1. Hf2ZrSeS5 in No. 8: PBEsol computed E_gap 0.7 eV
2. CsRb2InBr3Cl in No. 6, under biaxial strain of -0.8% in the (001) plane: HSE06 computed E_gap 4.1 eV
3. ordered BaS0.25Se0.75 in No. 166: PBEsol computed E_gap 1.9 eV
4. ZnMoO4 in P21/c, -1% biaxial strain in the (001) plane: r²SCAN (remark: without LO-TO splitting) highest phonon wavenumber at q = 0 (without LO–TO splitting) 1010 1/cm; vs experiment: unstrained ZnMoO4 (P2/c): highest zone-centre phonon 878 cm⁻¹ (powder, FT-Raman)
5. TiPtZnIn in No. 216: PBEsol Drude plasma energy ħω_p averaged over directions 4.066 eV, direction-averaged ρλ 13.47 10⁻¹⁶ Ω m², Poisson's ratio from the Hill-averaged bulk and shear moduli 0.423
6. CdRh2In in No. 225: SG4 mean atomic volume 16 Å³/atom
7. RbPbIrH6 in No. 156: LDA mean atomic volume 13 Å³/atom
8. Sr3HgF8 in No. 221: PBEsol hole effective mass (harmonic mean over directions) 2.592 mₑ, isotropic shear modulus μ (Hill approximation) 27.12 GPa, Young's modulus (Voigt–Reuss–Hill average) 73.09 GPa, maximum phonon frequency at Γ (simulation cell) 350.5 1/cm, mixing energy relative to SrF2 and HgF2 in the Fm-3m structure 7.686 meV per atom, Poisson's ratio from the Hill-averaged bulk and shear moduli 0.347
9. CsRbS2 in Pmc21: PBEsol lowest zone-center optical phonon frequency (negative if imaginary) 27.26 1/cm, ε_∞ (isotropic average) 4.021, long-wavelength refractive index n_∞ averaged over polarisation directions 2.005
10. AgAlO2 in No. 122: TPSS ΔE relative to P63/mmc 107.9 meV per atom
11. Pd3Ag in C2/m: vdW-DF2 average DOS within approximately ±0.4 eV of the Fermi level 1.518 states/eV per atom
12. SrPdAg4 in No. 187: r²SCAN (remark: without LO-TO splitting) highest phonon wavenumber at q = 0 (without LO–TO splitting) 204 1/cm
13. HfNb3V2N6 in No. 156: r2SCAN+SOC average DOS within approximately ±0.4 eV of the Fermi level 0.306 states/eV per atom
14. InAu2Bi in No. 6: r²SCAN (remark: doubtful: it relaxed to a cell whose proportions differ from the given one's by over 8%) lowest zone-center optical phonon frequency (negative if imaginary) 36.06 1/cm
15. Ti2CAs in No. 194: r²SCAN average DOS within approximately ±0.2 eV of the Fermi level 0.620 states/eV per atom
16. Ba2Pd in No. 139: HSE06 isotropic shear modulus μ (Hill approximation) 5.54 GPa, Young's modulus (Voigt–Reuss–Hill average) 15.03 GPa, elastic stiffness coefficient c11 43.65 GPa, elastic stiffness coefficient c12 6.94 GPa, elastic stiffness coefficient c13 7.12 GPa, elastic stiffness coefficient c33 30.81 GPa
17. VH in No. 66, lattice fixed to that of TaH: r²SCAN mean NN distance 1.918 Å, average V-site bond length (4 nearest neighbors) 1.918 Å
18. Ti4MoCo5 in P4/mmm: SevenNet-0 (machine-learned potential) ΔH_f -0.3 eV/atom
19. CsAgSeF6 in No. 149, lattice fixed to that of CsKSeF6: PBEsol lowest zone-center optical phonon frequency (negative if imaginary) -89.95 1/cm, ε_∞ (isotropic average) 2.337, long-wavelength refractive index n_∞ averaged over polarisation directions 1.529, double refraction (n_e − n_o) -0.125
20. Cu2CdPbS4 in No. 121: MS0 (remark: doubtful: it includes the strain energy of another functional's geometry) ΔH_f -0.3 eV/atom
21. Tl2SiSe3 in P-1, -2.4% biaxial strain in the (001) plane, other dimensions held: HSE06 (remark: without LO-TO splitting) highest phonon wavenumber at q = 0 (without LO–TO splitting) 467 1/cm
22. Mg2Zn4S2Te3Se in C2: LDA conduction-band effective mass 0.13 mₑ
23. In5N3As2 in No. 160: r²SCAN average DOS within approximately ±0.2 eV of the Fermi level 0.107 states/eV per atom
24. double perovskite Ba2LuTaO6: HSE06 (remark: doubtful: the cell's symmetry or starting geometry may have kept it from a lower structure) unit-cell parameter a 8.384 Å; vs experiment: a = 8.376 Å (diffraction)